First-principles data

At the HSE level, 4H-PbI2 shows a computed direct gap Eg^dir of 2.94 eV. Experiment gives PbI2 (P63mc) a band gap of 2.54 eV (nanostructure, 6 nm, 4 K, band-edge exciton photoluminescence peak wavelength). At the r²SCAN level, LiFeSe2 (Pna21) shows a computed direct gap Eg^dir of 1.29 eV. At the HSE level, GaSCl (Pca2_1, orthorhombic) shows a computed direct gap Eg^dir of 4.53 eV. At the HSE level, KMn4AsTe3 (I4mm, tetragonal) shows a computed direct gap Eg^dir of 0.71 eV. According to HSE, LiScS2 (P2/m, monoclinic) has a computed direct gap Eg^dir of 2.23 eV. According to HSE, NaAuF4 (P4/mcc, tetragonal) has a computed direct gap Eg^dir of 4.08 eV. According to HSE, CsCaZrF7 (Cmcm, orthorhombic) has a computed direct gap Eg^dir of 8.41 eV. At the HSE level, CsMgNbO4 (F-43m, cubic) shows a computed direct gap Eg^dir of 5.57 eV. According to r²SCAN+U, CuFeO(AsO4) (C2/c, monoclinic) has a computed direct gap Eg^dir of 1.62 eV. According to HSE, NaPrTe2 (Fd-3m, cubic) (remark: 4f levels left out) has a computed direct gap Eg^dir of 1.68 eV. At the HSE06+D3 level, ZrO2 (P-3m1, trigonal) shows a computed direct gap Eg^dir of 6.04 eV and a crystallographic density Dx of 5.03 g/cm3. When ZrO2 (monoclinic, P21/c) is measured, the smallest direct gap is 5.3 eV (electron energy loss spectroscopy). When ZrO2 (phase not stated) is measured, the density is 5.73 g/cm³ (free from Hf). At the HSEsol level, CsAu3S2 (R-3m, rhombohedral) shows a computed direct gap Eg^dir of 2.61 eV, a computed band gap with SOC of 2.30 eV, a crystallographic density Dx of 6.66 g/cm3 and a decomposition energy ΔEd (compound minus competing phases) of 17 meV per atom.